Calculated properties

At the DFT (r2SCAN) level, Cu8NbTaTi2 in C2/m (-1% (010) biaxial strain) shows a cell parameter a of 8.400 Å, a unit-cell parameter b of 5.118 Å, a lattice parameter c of 8.398 Å, a mass per unit volume of 9.325 g/cm³, an average nearest-neighbor distance ⟨dNN⟩ of 2.467 Å and a shortest bond length from Ta to its first coordination sphere of 2.559 Å.

At the hybrid DFT (HSE06) level, CdPt5Sb in P4/mmm shows an elastic constant C33 of 251.3 GPa, an elastic constant C44 of 79.92 GPa, an isotropic Poisson ratio (VRH) of 0.354, a polycrystalline longitudinal elastic wave velocity vl of 4.085 km/s, a vt (polycrystal) of 1.943 km/s and a Debye temperature derived from elastic moduli of 251.5 K.

According to DFT (LDA), cristobalite-type AlO4P in I-4 (-1% (001) biaxial strain) has an average volume per atom of 15 Å3/atom. In the lab, unstrained AlO4P (P3221) shows a volume of 12.88 Å³/atom (298 K, diffraction).

At the PET-MAD-S 1.6 (machine-learned potential) level, chalcostibite CuS2Sb (-1.5% (001) biaxial strain) shows an energy relative to the unstrained structure of 2.826 meV atom⁻¹ and an average in-plane stress (tensile positive) of -1.461 GPa.